* ordered Sn0.5Ge0.5O2 [Cmmm]: SevenNet-0 (machine-learned potential) G_Hill 97.60 GPa, aggregate Young's modulus Y (VRH) 251.2 GPa, Voigt-Reuss-Hill Poisson ratio ν_VRH 0.287, longitudinal wave speed cL in a polycrystal 7.179 km/s, polycrystalline transverse sound velocity 3.924 km/s, Debye temperature from elastic constants 583.2 K
* CaSbTe3 [R-3]: N12 (remark: doubtful: it includes the strain energy of another functional's geometry) formation energy per atom -0.48 eV atom⁻¹
* La4RhAg2In [R-3m], +1% biaxial strain in the (0001) plane: r2SCAN a 5.443 angstrom, cell parameter along the c axis 25.64 angstrom, D_calc 7.490 g/cm3, nearest-neighbor distance averaged over all atoms 3.095 angstrom, shortest Ag nearest-neighbour distance 3.161 angstrom, distance from Ag to its farthest first-shell neighbor 4.012 angstrom
* Mg5Cd [Amm2]: BLYP mean atomic volume 22.9 Å³ per atom
* Cd3SnZnSe5 [R3m]: PET-OMat-S (machine-learned potential) mean atomic volume 23.7 Å³ per atom
* U2Nb [P6/mmm]: HSE03 calculated band gap 0.00 eV
* In2AlPAs2 [P3m1], at 6 GPa: PET-OMat-S+D3(BJ) (machine-learned potential) mean atomic volume 23.6 Å³ per atom
* MgAlInSnO6 [R3]: PBE0 calculated direct gap Eg,dir 5.235 eV
* NiAs-type TiTe: HSE06 mean atomic volume 20.6 Å³ per atom [measured: volume 20.34 Å³/atom (diffraction)]
* C6H8P2O4S [P21/m]: HSE06+D3 mean atomic volume 13.1 Å³ per atom
* Li4HF3 [Pm-3m], +1.5% uniaxial strain along [111]: PBEsol mean atomic volume 8.1 Å³ per atom
* Mn2IrO4 [Cmmm]: BLYP calculated band gap 0.00 eV
* Hf4Si2CN [P-3m1]: optB88-vdW calculated band gap 0.00 eV
* MnFeNi4Ga2 [P4/mmm], +3% uniaxial strain along [001]: AM05 spin polarization ratio near the Fermi energy -51.57 %, maximum local spin moment 3.277 μB
* Hf4Ta4MnFe7 [P-43m]: HSE06 density of states N(E) averaged over approximately EF ± 0.4 eV 0.355 states/eV per atom, spin polarization ratio near the Fermi energy 41.95 %, maximum local spin moment 1.742 μB
* LaCoNiGa5 [C2/m]: r2SCAN+rVV10 density of states N(E) averaged over approximately EF ± 0.4 eV 0.382 states/eV per atom